According to PBEsol, KLiTl2O2 (Cm) has a static dielectric constant κ of 10.5. At the r²SCAN level, tetragonal VZn2Ga (P4/mmm) shows an atomic volume of 13.7 Å³ per atom. According to HSE06, orthorhombic ordered MgGe0.5Si0.5 (Amm2) (remark: doubtful) has a ⟨vF⟩ of 8.326 10⁵ m/s. According to LDA, tetragonal Ni3Pd (I4/mmm) (fixed Pt3Pd cell) has a theoretical band-gap energy of 0.00 eV. According to WC, tetragonal Na4Be4AsP3 (I4mm) (pressure: 3 GPa) has a theoretical band-gap energy of 1.48 eV. At the r²SCAN level, monoclinic CuAl2 (P2/m) shows an atomic volume of 14.1 Å³ per atom. Measurements on CuAl2 (I4/mcm) find a volume of 14.96 Å³/atom (diffraction). At the vdW-DF-C09 level, tetragonal LaIrSn3 (I4mm) shows an atomic volume of 25.1 Å³ per atom. At the PBEsol level, Y2Co2Ga (Immm) shows an enthalpy of formation of -0.42 eV/atom. According to MACE-MPA-0 (machine-learned potential), rhombohedral InGaNAs (R3m) (biaxial ε∥ = -2%, (0001) plane) has a lowest optical phonon frequency at Γ (imaginary shown as negative) of 34.78 cm⁻¹. At the HSE06 level, tetragonal Rb2KPdF6 (I4/m) shows an enthalpy of formation of -2.27 eV/atom. According to HSE06, glaserite-type K3ScV2O8 has an atomic volume of 15.4 Å³ per atom. Experiment gives it a volume of 15.36 Å³/atom (293 K, diffraction). At the Hartree-Fock level, MgHgZnSe3 (P3m1) (-2% biaxial strain in the (11-20) plane) shows a theoretical band-gap energy of 7.03 eV.